Calculations on AgSn (P-6m2) with PET-OMat-S (machine-learned potential) yield a volume per atom of 23.1 A^3/atom.
With SevenNet-l3i5 (machine-learned potential), we obtain for In2GeSiO7 (Cm) (-1% biaxial strain in the (010) plane) a volume per atom of 12.8 A^3/atom.
Calculations on FeCoPtNi (Pmmm) (+1.6% biaxial strain in the (010) plane) with PBEsol yield a volume per atom of 12.1 A^3/atom.
With PBE, we obtain for AgPbN (P63mc) a volume per atom of 18.5 A^3/atom.
Calculations on K2PdCl4 (P4/mmm) (-0.75% biaxial strain in the (001) plane) with PET-OMAD-S+D3(BJ) (machine-learned potential) yield a volume per atom of 26.1 A^3/atom. When unstrained K2PdCl4 (P4/mmm) is measured, the volume is 28.77 Å³/atom (diffraction).
Calculations on Hf3Zr3Al2N2 (Amm2) with PET-OMat-S (machine-learned potential) yield a volume per atom of 17.2 A^3/atom.
Calculations on Ga2Al2P3Sb (Pm) with LDA yield a volume per atom of 21.7 A^3/atom.
Calculations on TaNbCo4 (R-3m) (+3% biaxial strain in the (0001) plane) with PBEsol yield a volume per atom of 12.7 A^3/atom.
Calculations on InAlPSb (P3m1) (-1.6% biaxial strain in the (10-10) plane) with r2SCAN yield a volume per atom of 26.7 A^3/atom.
Calculations on Ag4TeO5 (P-1) (+2% biaxial strain in the (010) plane) with SevenNet-l3i5 (machine-learned potential) yield a volume per atom of 15.2 A^3/atom.
With PW91, we obtain for SnGeSi2O8 (P1) (-1.2% biaxial strain in the (001) plane) a volume per atom of 14.6 A^3/atom.
With PBEsol, we obtain for Cd5Se2Te3 (R3m) a volume per atom of 31.8 A^3/atom.
With PBEsol, we obtain for L12 PdFe3 (Pm-3m) a volume per atom of 12.4 A^3/atom. Experiment gives it a volume of 13.91 Å³/atom (diffraction).
With PBE, we obtain for ZrMo3N4 (Cmmm) a volume per atom of 10.6 A^3/atom.
With Stillinger-Weber (force field), we obtain for CdHg2SeTe2 (P3m1) a volume per atom of 31.9 A^3/atom.
Calculations on InN (-2.25% biaxial strain in the (10-10) plane) with LDA yield a volume per atom of 14.9 A^3/atom. In the lab, unstrained InN (P63mc) shows a volume of 15.39 Å³/atom (diffraction).
Calculations on monoclinic InGaO3 (C2/m) (at 10 GPa) with PBE yield a volume per atom of 12.0 A^3/atom. In the lab, InGaO3 (P63/mmc) at ambient pressure shows a volume of 11.42 Å³/atom (diffraction).
Calculations on AlBAsSb (R3m) (-0.75% biaxial strain in the (0001) plane) with PBE+D3(BJ) yield a volume per atom of 20.7 A^3/atom.
Calculations on GaB3N3P (P3m1) with r²SCAN+D3(BJ) yield a volume per atom of 13.1 A^3/atom.
Calculations on PbTiS3 (R3m) (+1% uniaxial strain along [11-20]) with rev-vdW-DF2 yield a volume per atom of 22.2 A^3/atom.
With PBEsol, we obtain for Nb2TiMoO8 (Pmmm) a volume per atom of 11.2 A^3/atom.
Calculations on rock-salt AlP (Fm-3m) with PBEsol yield a volume per atom of 15.9 A^3/atom.
With PBE+D3(BJ), we obtain for B2NP (Cmm2) (at 3 GPa) a volume per atom of 11.6 A^3/atom.
Calculations on AuInTe2 (P-6m2) (at 0.5 GPa) with PBE+D4 yield a volume per atom of 33.7 A^3/atom.
Calculations on YGe3 (Cmcm) (-2% biaxial strain in the (001) plane) with PET-MAD-S 1.6 (machine-learned potential) yield a volume per atom of 20.1 A^3/atom.
Calculations on Al3GaO6 (R3) with SCAN (remark: doubtful: the cell isn't fully relaxed) yield a volume per atom of 8.7 A^3/atom.
With optB88-vdW, we obtain for HfSn3S7Se (Pm) a volume per atom of 23.9 A^3/atom.
Calculations on Ga3AsP2O12 (C2) (-1.6% biaxial strain in the (001) plane) with PBEsol yield a volume per atom of 12.9 A^3/atom.
With PBEsol, we obtain for Cs4Sb3Br3 (Cm) a volume per atom of 44.7 A^3/atom.
With SevenNet-0 (machine-learned potential), we obtain for Zn2GeSiN4 (Pc) (+1.5% biaxial strain in the (001) plane) a volume per atom of 11.3 A^3/atom.
With LDA, we obtain for GaAl5P3As3 (P3m1) (+1% biaxial strain in the (0001) plane) a volume per atom of 21.4 A^3/atom.
Calculations on HfZr2NbO8 (Pmm2) with MACE-MPA-0 (machine-learned potential) yield a volume per atom of 11.4 A^3/atom.